Compound	Symmetry	Case	Method	Remark	Result	measured
C4N6	Cmce	at 6 GPa	r2SCAN+D3(BJ)	-	theoretical band gap 1.32 eV	-
tetragonal RbCsMgBrCl₃	#107	-	PBEsol	-	elastic Debye temperature 174.5 K	-
rhombohedral BaMgC₂O₆	#148	-	PBEsol	-	volume 12.1 Å³ per atom	BaMgC2O6 (R32): volume 12.21 Å³/atom (diffraction)
tetragonal Ag₃Pt	#139	-	PET-MAD-S 1.6 (machine-learned potential)	-	elastic constant C44 51.64 GPa; Poisson's ratio (Hill average) 0.364; longitudinal speed of sound in a polycrystal 3.502 km/s; transverse speed of sound in a polycrystal 1.618 km/s; elastic Debye temperature 212.3 K	-
CsTlTe	P3m1	-	SevenNet-0 (machine-learned potential)	doubtful: it relaxed to a cell whose proportions differ from the given one's by over 8%	volume 46.0 Å³ per atom	-
hexagonal CaMoN₂	#194	-	PBEsol	-	elastic constant C44 168.1 GPa; Poisson's ratio (Hill average) 0.221; longitudinal speed of sound in a polycrystal 8.561 km/s; transverse speed of sound in a polycrystal 5.123 km/s; elastic Debye temperature 758.7 K	-
orthorhombic CaO₃	#41	+1% biaxial strain in the (001) plane	r²SCAN	-	lattice constant a 5.713 Å; lattice constant b 6.141 Å; lattice constant c 5.553 Å; density 3.003 g/cm³; mean distance to the nearest neighbour 1.681 Å; shortest distance from Ca to its first shell of neighbours 2.382 Å	-
tetragonal Ba₂MnZn₂As₂O₂	#139	+1% biaxial strain in the (001) plane, other dimensions held	PBEsol	-	density of states within about 0.2 eV of the Fermi level 0.312 states/eV per atom; spin polarisation near the Fermi level -71.50 %; largest spin moment on one atom 3.946 μB; energy relative to the unstrained cell 1.122 meV/atom; mean in-plane stress, positive in tension 1.328 GPa	-
monoclinic Hf₂SnPtSe₈	#10	+2.4% uniaxial strain along [100]	r2SCAN+rVV10	-	volume 25.0 Å³ per atom	-
stannite copper zinc germanium selenide	#121	+2% biaxial strain in the (001) plane, other dimensions held	MACE-MPA-0 (machine-learned potential)	-	energy relative to the unstrained cell 6.829 meV/atom; mean in-plane stress, positive in tension 2.314 GPa	-
orthorhombic ordered Mg₀.₅Cd₀.₂₅Zn₀.₂₅Te₀.₇₅Se₀.₂₅	#25	-	PBEsol+U	-	electron effective mass 0.13 electron masses	-
monoclinic Ba₂Ta₂O₇	#12	-	PBEsol	-	shear modulus (Hill average) 18.41 GPa; Young's modulus (Hill average) 51.27 GPa; Poisson's ratio (Hill average) 0.392; longitudinal speed of sound in a polycrystal 4.234 km/s; transverse speed of sound in a polycrystal 1.782 km/s	-
tetragonal SrCdBiF	#129	-1% uniaxial strain along [110]	HSE06	-	volume 24.8 Å³ per atom	-
tetragonal Ru₂Ga₃	#139	-0.75% uniaxial strain along [100]	PBEsol	without LO-TO splitting	highest zone-center phonon 238 cm⁻¹	-
trigonal Ga₂NP	#156	on the lattice of Ga2NAs	r²SCAN	-	mean distance to the nearest neighbour 2.120 Å; mean distance from the P site to its 4 nearest neighbours 2.323 Å	-
tetragonal ordered V₂Se₀.₇₅S₀.₂₅	#107	-	vdW-DF3-opt1	-	theoretical band gap 0.00 eV	-
tetragonal ordered Sc₀.₅Al₀.₅N	#123	-1.2% biaxial strain in the (001) plane	DD-r2SCANH	-	theoretical band gap 1.68 eV	-
rhombohedral Sr₂Au₃Ge	#166	+0.75% biaxial strain in the (0001) plane	HSE06	-	theoretical band gap 0.00 eV	-
tetragonal MgScRh	#107	-	r2SCAN+rVV10	-	Drude plasma energy (mean over directions) 1.655 eV; Drude plasma energy (in the basal plane) 1.418 eV; resistivity times mean free path, ρλ (mean over directions) 68.96 10⁻¹⁶ Ω m²; resistivity times mean free path, ρλ (in the basal plane) 93.08 10⁻¹⁶ Ω m²	-
tetragonal WFe₂Ni	#123	at 2.5 GPa	TASK	doubtful	density of states within about 0.2 eV of the Fermi level 0.659 states/eV per atom; mean Fermi velocity 3.317 10⁵ m/s; spin polarisation near the Fermi level -0.90 %; largest spin moment on one atom 2.034 μB	-
rhombohedral Ca₂BiSbO₆	#148	-	LDA	-	volume 13.6 Å³ per atom	-
YAg2GaS4	I-4	on the lattice of ScAg2GaS4	PBEsol	without LO-TO splitting	highest zone-center phonon 362 cm⁻¹	-
wolframite-type magnesium molybdate	-	-3.6% biaxial strain in the (001) plane	TASK	-	theoretical smallest direct gap 3.369 eV	unstrained MgMoO4 (C2/m): band gap 4.97 eV (single crystal, optical absorption edge)
Li2YBiTe4	P2/m	-	AM05	doubtful	electron effective mass 0.26 electron masses	-